First-principles data

Task: estimate the r2SCANh result for Rh2SnV in I4/mmm, #139.
Answer: a 4.174 Å and c-axis lattice parameter 6.982 Å
As measured, it has a = 4.062, c = 7.291 Å (tetragonally distorted Heusler).

Q: What does r²SCAN give for Heusler GaMnRu2 (remark: in its own antiferromagnetic order)?
A: The magnetic moment per atom is 0.00 μ_B/atom.

Q: What does revPBE+D3 give for uvarovite (Ca3Cr2O12Si3)?
A: The effective isotropic shear modulus μ is 87.6 GPa, the E (polycrystalline average) is 220 GPa, the ν_iso is 0.254, the elastic constant C11 is 286 GPa, the elastic constant C12 is 80.5 GPa and the elastic constant C13 is 80.5 GPa.
In the lab, Ca3Cr2O12Si3 (Ia-3d) shows a shear modulus of 92 GPa (uvarovite, garnet, single crystal, 298 K), a C11 of 304 GPa (uvarovite, garnet, single crystal, 298 K) and a C12 of 91 GPa (uvarovite, garnet, single crystal, 298 K).

Task: estimate the B3LYP result for gamma-tin(IV) nitride.
Answer: heat of formation 0.42 eV per atom

Task: estimate the HSE06+D3 result for monoclinic double perovskite strontium yttrium niobate (remark: of the electrons alone, at long wavelengths).
Answer: RI 2.00 and linear birefringence 0.0100

Task: estimate the vdW-DF3-opt2 result for matlockite-type SrClF in P4/nmm.
Answer: bulk modulus K 56 GPa
Experimentally, SrClF (P4/nmm) has a bulk modulus of 61 GPa.

Task: estimate the HSE result for alpha-silver gallium oxide in R-3m, #166.
Answer: elastic constant C33 443 GPa, elastic constant C44 14.3 GPa and elastic constant C66 80.2 GPa

Q: What does rev-vdW-DF2 give for spessartine (Al2Mn3O12Si3)?
A: The effective isotropic shear modulus μ is 84.0 GPa, the E (polycrystalline average) is 216 GPa, the ν_iso is 0.283, the elastic constant C11 is 284 GPa, the elastic constant C12 is 106 GPa and the elastic constant C13 is 106 GPa.
Experiment gives it a shear modulus of 93.35 GPa (garnet, 298 K, Hill average from single-crystal constants, resonance), a Poisson's ratio of 0.274 (garnet, 298 K, Hill average from single-crystal constants, resonance), a C11 of 309.5 GPa (spessartite, garnet, single crystal, 298 K, 95 mol% spessartite) and a C12 of 114 GPa (295 K, Brillouin scattering).